| compound | space group | case | theory | remark | static dielectric constant κ | experiment |
|---|---|---|---|---|---|---|
| tetragonal Na4Cl3Br | I4/mmm, tetragonal | biaxially strained by -0.75% in the (100) plane | PBE | - | 6.8 | - |
| SrCa2F6 | I4/mmm | -1% biaxial strain in the (001) plane | PBE | - | 8.4 | - |
| 2H-AlP | - | +1% [1-100] uniaxial strain | PBEsol | - | 10.7 | unstrained AlP (zincblende, F-43m): static permittivity = 9.8 |
| Mg2ZnO3 | P-3m1 | -3.6% uniaxial strain along [0001] | RPBE+D4 | - | 13.7 | - |
| rock-salt LiCl | Fm-3m | +0.8% biaxial strain in the (110) plane | PBEsol | - | 12.0 | unstrained LiCl (Fm-3m): static permittivity = 12 (table mostly at 300 K) |
| trigonal YLaS3 | P3m1, trigonal | +1.2% [0001] uniaxial strain | PBE | doubtful | 21.3 | - |
| AlH3 | R-3c | -1.5% biaxial strain in the (10-10) plane | PBEsol | - | 12.6 | - |
| rhombohedral SbI3 | R-3, rhombohedral | 2 GPa | PBE+D3(BJ) | - | 18.0 | SbI3 (R-3) at ambient pressure: static permittivity = 9.1 (at 375 MHz) |
| CsCl-type AuCs | - | -2% [110] uniaxial strain | PBE | - | 10.2 | - |
| tetragonal Li6O2ClBr | P4/mmm, tetragonal | +1.2% [001] uniaxial strain | PBE | - | 15.4 | - |
| tetragonal ZrSiO4 | I-4m2, tetragonal | - | PBEsol | - | 17.6 | ZrSiO4 (tetragonal, I41/amd): static permittivity = 12 |
| ZnIn2Se4 | I-4 | +1.5% biaxial strain in the (001) plane | r2SCAN | - | 10.2 | - |
| B3As2Sb | P3m1 | -0.8% uniaxial strain along [0001] | PBEsol | - | 10.8 | - |
| hexagonal WS2 | P6_3/mmc, hexagonal | biaxially strained by +2% in the (0001) plane | PBE+D3(BJ) | - | 11.9 | - |
| tetragonal GeHf5N8 | I-4, tetragonal | - | PBE | - | 14.4 | - |
| NaCl-type NaH | - | biaxially strained by -1% in the (001) plane | LDA | - | 8.8 | - |
| rutile ZnF2 | - | - | r2SCAN | - | 7.5 | - |
| trigonal InBN2 | P3m1, trigonal | - | PBEsol | doubtful | 24.4 | - |
| ilmenite-type TiZnO3 | R-3, rhombohedral | - | PBE | - | 27.9 | static permittivity = 19 (microwave dielectric resonator) |
| trigonal ScGaN2 | P3m1, trigonal | - | PBEsol | - | 12.9 | - |
| GaAlN2 | P3m1 | - | PBEsol | - | 9.4 | - |
| trigonal YLaO3 | P3m1, trigonal | - | PBE | - | 24.1 | YLaO3 (Pnma): static permittivity = 29 (film, La2O3 and Y2O3 combined 1:1) |
| MgCdTe2 | I-42d | +2% uniaxial strain along [001] | PBEsol | - | 9.6 | - |
| tetragonal BaO2 | I4/mmm | -2% biaxial strain in the (110) plane | PBE | - | 17.6 | unstrained BaO2 (I4/mmm): static permittivity = 10.7 (298 K, at 2 MHz) |
| KLiSe | P4/nmm | +0.8% uniaxial strain along [100] | PBE+D4 | - | 8.4 | - |
| trigonal Li5NaP2 | P3m1, trigonal | biaxially strained by +1% in the (0001) plane | PBEsol | - | 12.5 | - |
| hexagonal MoSSe | P-6m2, hexagonal | - | PBE+D3(BJ) | doubtful | 14.1 | - |
| wurtzite AlAs | P6_3mc, hexagonal | - | PBE | - | 11.5 | AlAs (F-43m): static permittivity = 10.06 (300 K, derived from the measured refractive index) |
| calcite-type AlBO3 | - | biaxially strained by +3% in the (0001) plane | r2SCAN | - | 9.3 | - |
| tetragonal LiOH | P4/nmm, tetragonal | +1.5% [100] uniaxial strain, lateral dimensions fixed | PBE+D3(BJ) | - | 6.8 | - |
| alpha-Ga2O3 | R-3c | +1.2% biaxial strain in the (0001) plane | r2SCAN | - | 15.0 | Ga2O3 (alpha, corundum, R-3c): static permittivity = 12.14 (film, in the basal plane, 300 K, infrared ellipsometry with LST relation) |
| rhombohedral AlScN2 | R3m, rhombohedral | biaxially strained by +1.5% in the (10-10) plane | PBEsol | - | 11.5 | - |